According to GFN1-xTB (tight binding), gallium monoarsenide (GaAs) ([111] axis strained by +3.6%, remaining dimensions unchanged) has a lowest optical phonon frequency at Γ (imaginary shown as negative) of 188.9 cm^-1.
At the r2SCAN+SOC level, In4BN4Sb (R3m) (at a pressure of 3 GPa) (remark: doubtful) shows a near-Fermi-level density of states (DOS, window half-width ≈ 0.2 eV) of 0.096 states/eV per atom.
According to GGA-PBEsol, tantalum monoarsenide (TaAs) (I4_1md) has a stiffness matrix element C44 of 95.71 GPa, a Poisson's ratio (Voigt–Reuss–Hill average) of 0.278, a longitudinal wave velocity of the polycrystalline aggregate of 5.106 km/s, a polycrystalline transverse sound velocity of 2.831 km/s and an elastic Debye temperature θD of 364.5 K.
According to SevenNet-l3i5 (machine-learned potential), SrAlInSnO6 (R3) has an elastic Debye temperature θD of 455.7 K.
According to DD-r2SCANH, CsYZnSe3 (Cmcm) has a calculated VBM–CBM gap of 3.86 eV. In the lab, it shows a band gap of 2.29 eV (orthorhombic, single crystal, (001) face).
At the GGA-PBEsol level, TaV2N3 (P6_3mc) shows a stiffness matrix element C33 of 527.8 GPa, a stiffness matrix element C44 of 42.28 GPa, a Poisson's ratio (Voigt–Reuss–Hill average) of 0.385, a longitudinal wave velocity of the polycrystalline aggregate of 6.492 km/s, a polycrystalline transverse sound velocity of 2.810 km/s and an elastic Debye temperature θD of 422.6 K.
At the r²SCAN level, KAuTe (F-43m) shows a calculated VBM–CBM gap of 0.00 eV.
According to PET-OMat-S (machine-learned potential), Ti2Pt2AlSb (I-42d) has a ΔEf of -0.89 eV/atom.
At the PET-OMAD-S (machine-learned potential) level, ScBiO4 (Cmmm) shows a V/N of 12.9 Å³ per atom.
According to HISS, RuAl2 (Fddd) ([010] axis strained by +1.5%, remaining dimensions unchanged) has a calculated VBM–CBM gap of 0.75 eV. Experiment gives unstrained RuAl2 (Fddd) a band gap of 0.3 eV (polycrystal, 95% dense, Arrhenius fit of resistivity above 500 K).
According to HSE12s, VC2 (P6/mmm) (cell parameters taken from VB2) has a calculated VBM–CBM gap of 0.00 eV.
According to r²SCAN, ordered Ba1.5Sr0.5ZnPSb (Pm) has a V/N of 33.3 Å³ per atom.
According to DD-RSH-CAM+SOC, ordered ZnTe0.5Se0.5 (Cm) (+2.4% equibiaxial strain in (001), other strain components zero) has a calculated VBM–CBM gap of 2.24 eV. Experiment gives unstrained ZnTe0.5Se0.5 (alloy, F-43m) a band gap of 2.12 eV.
At the BLYP level, Al3B2P3Sb2 (R3m) (cell parameters taken from Al3B2P3As2) shows a near-Fermi-level density of states (DOS, window half-width ≈ 0.2 eV) of 0.135 states/eV per atom.
According to r2SCANh, Cd3Al2GaSb3Te3 (Cm) (remark: doubtful: it includes the strain energy of another functional's geometry) has a ΔE_mix vs. R3m CdAlSbTe and R3m CdGaSbTe of 0.136 meV per atom.
At the GGA-PBEsol level, LaAu2Zn2B (P4/mmm) shows a stiffness matrix element C33 of 181.1 GPa, a stiffness matrix element C44 of 47.82 GPa, a direction-averaged Drude plasma frequency of 4.025 eV, an in-plane Drude plasma frequency of 4.550 eV, an intraband plasma energy for polarisation parallel to the c axis of 2.684 eV and a ρ0λ averaged over transport directions of 14.68 10⁻¹⁶ Ω m².
At the AM05 level, SrMoF6 (P312) (+1.6% equibiaxial strain in (11-20), other strain components zero) shows a max. atomic spin moment ms of 1.637 Bohr magnetons, a strain energy of 2.264 meV per atom and an average of the two in-plane principal stresses (tension taken as positive) of 1.354 GPa.
At the MACE-MPA-0+D3(BJ) (machine-learned potential) level, MgYScHfO6 (R3) shows a V/N of 12.2 Å³ per atom.
At the PET-OMat-S (machine-learned potential) level, ordered In0.5Al2.5N2P (R3) shows a stiffness matrix element C44 of 33.67 GPa, a Poisson's ratio (Voigt–Reuss–Hill average) of 0.298, a longitudinal wave velocity of the polycrystalline aggregate of 7.284 km/s, a polycrystalline transverse sound velocity of 3.907 km/s and an elastic Debye temperature θD of 522.8 K.
At the GGA-PBEsol level, WPdSi2 (P4/mmm) shows a ΔEf of -0.22 eV/atom.
According to r²SCAN, FeWF6 (Fm-3m) has a max. atomic spin moment ms of 3.804 Bohr magnetons.
According to GGA-PBEsol, ordered Ge0.125Si0.875 (P-4m2) has a V/N of 20.3 Å³ per atom.
According to vdW-DF-C09, NbMo2 (P4/mmm) (remark: doubtful) has a near-Fermi-level density of states (DOS, window half-width ≈ 0.2 eV) of 0.514 states/eV per atom.
At the r²SCAN level, SrMnRuP2 (I-4m2) (remark: not the ground state; doubtful: it relaxed to a cell whose proportions differ from the given one's by over 8%) shows a ΔEf of -0.93 eV/atom.
At the HSE level, AlP (P42/mnm) shows a calculated VBM–CBM gap of 2.52 eV. Experiment gives AlP (zincblende, F-43m) a band gap of 2.42 eV (300 K, indirect).
According to r²SCAN, Ca2MoO5 (C2) (at a pressure of 3 GPa) has a lowest optical phonon frequency at Γ (imaginary shown as negative) of 162.2 cm^-1.
At the PET-MAD-S 1.6+D3(BJ) (machine-learned potential) level, Au2HgSiS2Se2 (Fmm2) shows a ΔEf of -0.21 eV/atom.
At the AM05 level, HfGe (Cmcm) shows a ΔEf of -0.72 eV/atom.
According to GGA-PBEsol, CdTiSeO6 (P312) has an electron effective mass m* of 0.41 mₑ.
At the HSE level, half-Heusler TiIrAs (F-43m) (+1% equibiaxial strain in (001), other strain components zero) shows a calculated VBM–CBM gap of 1.37 eV.
According to r²SCAN, zinc-blende BeS (F-43m) has a ΔEf of -1.24 eV/atom. When it is measured, the formation enthalpy is -1.21 eV/atom (298 K, thermochemical tables).
According to r²SCAN, MgCdZn3S5 (R3m) (+1% uniaxial strain along [1-100]) has a lowest optical phonon frequency at Γ (imaginary shown as negative) of 35.89 cm^-1.